First-principles data

Q: What does HSE06 hybrid DFT give for scheelite-type lutetium vanadate (sheared by +4.5% between the [100] and [001] axes)?
A: The calculated minimum direct energy gap is 4.169 eV.
Experimentally, unstrained LuVO4 (I41/amd) has a band gap of 3.76 eV (optical absorption).

Task: estimate the DFT (PBEsol) result for Al4CO4 [Cmc21] (+2% uniaxial strain along [010], other dimensions held).
Answer: calculated minimum direct energy gap 3.800 eV

Q: What does revM06 give for LiAlC [F-43m]?
A: The calculated minimum direct energy gap is 6.015 eV.

Task: estimate the HSE06 hybrid DFT result for cubic strontium titanium trioxide [Pm-3m] (sheared by +2.25% between the [110] and [001] axes).
Answer: calculated minimum direct energy gap 3.587 eV
As measured, unstrained SrTiO3 (cubic perovskite, Pm-3m) has a smallest direct gap of 3.77 eV (single crystal, 300 K, spectroscopic ellipsometry).

Task: estimate the DSH result for barium strontium zirconium oxide (Ba2SrZr3O9) [P3m1].
Answer: calculated minimum direct energy gap 6.264 eV

Task: estimate the HSE06 hybrid DFT result for Au2ZnSiS4 [Pmn2_1] ((001) plane strained biaxially by -3.6%, remaining dimensions unchanged).
Answer: calculated minimum direct energy gap 2.378 eV

Q: What does vdW-DF-cx give for LuScSe2O6F2 [Pm]?
A: The calculated minimum direct energy gap is 3.904 eV.

Q: What does HSE06 hybrid DFT give for ordered Si0.5Ge0.5 [P6_3mc] ((10-10) plane strained biaxially by +1%, remaining dimensions unchanged)?
A: The calculated minimum direct energy gap is 1.240 eV, the strain-induced change in total energy is 2.823 meV atom⁻¹ and the mean in-plane stress (negative in compression) is 2.079 GPa.

Q: What does optB88-vdW give for ZnInGaSe2STe [P1]?
A: The calculated minimum direct energy gap is 1.034 eV.

Q: What does r2SCAN0 give for yttrium scandium indium nitride (YScIn2N4) [P2/m]?
A: The calculated minimum direct energy gap is 4.194 eV.

Task: estimate the B3PW91 result for ordered Cd0.5Hg0.5Se [Cm] ((001) plane strained biaxially by +1.5%, remaining dimensions unchanged).
Answer: calculated minimum direct energy gap 0.812 eV

Q: What does HISS+SOC give for GaAl4N2P3 [I-4m2]?
A: The calculated minimum direct energy gap is 0.959 eV.

Q: What does RS-DDH give for Sr6SnS8 [Fm-3m]?
A: The calculated minimum direct energy gap is 2.686 eV.

Q: What does MN12-SX give for barium lanthanum tantalum oxide (Ba2LaTaO6) [C2/m] (-2% (001) biaxial strain)?
A: The calculated minimum direct energy gap is 5.328 eV.

Q: What does r2SCANh give for ZB gallium monoarsenide?
A: The calculated minimum direct energy gap is 1.495 eV.
Measurements on GaAs (F-43m) find a band gap of 1.42 eV (300 K, bulk).

Task: estimate the DFT (PBEsol) result for rubidium potassium chloride (Rb2KCl3) [P-3m1].
Answer: calculated minimum direct energy gap 4.936 eV

Q: What does B1WC give for ordered K0.5Na0.5TaO3 [Fm-3m] (-1.5% (001) biaxial strain)?
A: The calculated minimum direct energy gap is 3.525 eV.

Task: estimate the DFT-LDA result for ordered MgAl1.5In0.5O4 [Cm].
Answer: calculated minimum direct energy gap 3.512 eV

Q: What does SCAN give for ordered Mg0.5Zn0.5O [Cmmm] (+0.5% (001) biaxial strain)?
A: The calculated minimum direct energy gap is 2.540 eV.
Experimentally, Mg0.5Zn0.5O (alloy, P63mc) has a band gap of 4.5 eV (film).

Q: What does DD-RSH-CAM give for bismuth thiobromide [P2_1/m]?
A: The calculated minimum direct energy gap is 2.946 eV.
In the lab, BiSBr (Pnma) shows a smallest direct gap of 1.97 eV (nanostructure, diffuse reflectance).

Q: What does HSE12s give for CuInSiS4 [I-4]?
A: The calculated minimum direct energy gap is 3.006 eV.

Q: What does HSE06 hybrid DFT give for magnesium beryllium phosphide (MgBe2P2) [P-3m1]?
A: The calculated minimum direct energy gap is 3.528 eV.

Q: What does r2SCAN+SOC give for ordered Mg0.5Zn0.5Se0.25Te0.75 [P-4m2]?
A: The calculated minimum direct energy gap is 1.962 eV.

Q: What does SCAN give for Y2SSeH2 [P-3m1]?
A: The calculated minimum direct energy gap is 2.418 eV.